Simulation summary

W2MoS3Se3 (space group Cm), (001) in-plane biaxial strain of +1.5% / PBE+D3(BJ) / cell parameter a 16.96 angstrom / b lattice parameter 3.265 angstrom / unit cell dimension c 6.456 angstrom / crystallographic density D_x 7.727 g cm⁻³ / mean distance to the closest neighbouring atom 2.456 angstrom / minimum first-shell coordination distance d_min of S 2.412 angstrom
Rb4Au7Sn2 (space group R-3m) / DFT-r2SCAN / cell parameter a 6.858 angstrom / unit cell dimension c 29.19 angstrom / crystallographic density D_x 8.202 g cm⁻³ / mean distance to the closest neighbouring atom 2.939 angstrom / minimum first-shell coordination distance d_min of Rb 3.606 angstrom / longest Rb–neighbour distance in the first coordination sphere 4.469 angstrom [expt.: a = 6.801, c = 29.09 Å (diffraction)]
lanthanum yttrium sulfide (space group P3m1), +0.5% [11-20] uniaxial strain / DFT-PBEsol / cell parameter a 4.484 angstrom / unit cell dimension c 6.868 angstrom / crystallographic density D_x 4.479 g cm⁻³ / mean distance to the closest neighbouring atom 2.759 angstrom / minimum first-shell coordination distance d_min of Y 2.664 angstrom / longest Y–neighbour distance in the first coordination sphere 2.671 angstrom
CdHgSe2 (space group P3m1), -0.75% [1-100] uniaxial strain / DFT-PBE / cell parameter a 4.392 angstrom / unit cell dimension c 7.213 angstrom / crystallographic density D_x 6.453 g cm⁻³ / mean distance to the closest neighbouring atom 2.694 angstrom / minimum first-shell coordination distance d_min of Se 2.686 angstrom / longest Se–neighbour distance in the first coordination sphere 2.716 angstrom